HSE06 predicts that a (110)-oriented Mo2 Nb1 Pt1 surface (Ama2) (10.2 Å slab) has a near-Fermi-level density of states (DOS, window half-width ≈ 0.2 eV) of 0.670 states/eV per atom.
HSE06 predicts that Bi1 In4 (C2/m) (remark: doubtful: it includes the strain energy of another functional's geometry) has an enthalpy of formation of 0.03 eV per atom.
r2SCAN+SOC predicts that a neutral Mo vacancy (site 4 of 5) in WMo5C3 (Cm) (36-atom cell, from the pure elements) (remark: doubtful: it includes the strain energy of another functional's geometry) has a formation energy E$_f$ of 2.41 eV.
HSE06 gives B3 Ta1 V1 (Cmcm) a near-Fermi-level density of states (DOS, window half-width ≈ 0.2 eV) of 0.264 states/eV per atom.
HSE06 predicts that a (110)-oriented L21 Rh$_2$CuSn surface (8.7 Å slab) has a near-Fermi-level density of states (DOS, window half-width ≈ 0.2 eV) of 0.418 states/eV per atom.
LDA gives a neutral As-site vacancy (site 2 of 6) in Al2 As6 Ga3 In1 (Pm) (48-atom cell, chemical potentials of the pure elements) (remark: doubtful: it includes the strain energy of another functional's geometry) a formation energy E$_f$ of 3.98 eV.
In the lab, ScNbO4 (P2/c) shows an optical gap of 4.8 eV (from a fit with excitons, not a Tauc plot, at room temperature, by diffuse reflectance, on a powder). r2SCAN gives Hf substituting for Nb in wolframite-type ScNbO4 (P2/c) (1 in 4) a calculated largest gap near E$_F$ of 3.845 eV and a calculated electronic gap between occupied and empty levels of 0.000 eV.
HSE12s gives a (110)-oriented Fe1 Pd2 Zn1 surface (P4/mmm) (7.8 Å slab) a calculated band-gap energy of 0.00 eV.
MS0 gives Ni1 Se1 (P4$_2$/mnm) a near-Fermi-level density of states (DOS, window half-width ≈ 0.2 eV) of 0.691 states/eV per atom.
PBEsol predicts that Sn substituting for Ir in NbIr (P4/mmm) (1 in 16) has a near-Fermi-level density of states (DOS, window half-width ≈ 0.4 eV) of 0.747 states/eV per atom.
LDA predicts that the (001) surface of Ti4Mo3 (C2/m) (10.4 Å film) has a near-Fermi-level density of states (DOS, window half-width ≈ 0.2 eV) of 1.173 states/eV per atom.
HSE06 gives the (110) surface of Ti2TaGe (P4/mmm) (11.7 Å film) an E$_{vac}$ − E$_F$ of 4.61 eV.
rev-vdW-DF2 predicts that Ag1 C4 Cu3 N4 O4 (P-1) has an absorption edge at α = 10 μm⁻¹ of 2.687 eV, a reflectance at 589 nm of 20.81 %, a refractive index at a wavelength of 589 nm of 2.675, an imaginary refractive index (589 nm) of 0.074, a refractive index at a wavelength of 193 nm of 1.058 and an imaginary refractive index (193 nm) of 0.994.
r2SCAN gives a neutral Au antisite on the Cu site (site 2 of 7) in Al1 Au1 Cu14 (Amm2) (periodic cell with 48 atoms) an average displacement of first-nearest-neighbor atoms away from the defect site of 0.062 Å and a max. displacement of host atoms of 0.067 Å.
HSE06 predicts that I incorporated on the S sublattice in Hg1 S2 Tl4 (P-1) (1-in-10 replacement) (remark: doubtful) has a substitution energy E$_{sub}$ of 0.34 eV.
HSE06 gives the (110) surface of LaY4Au5 (P4/mmm) (10.0 Å film) a calculated band-gap energy of 0.00 eV.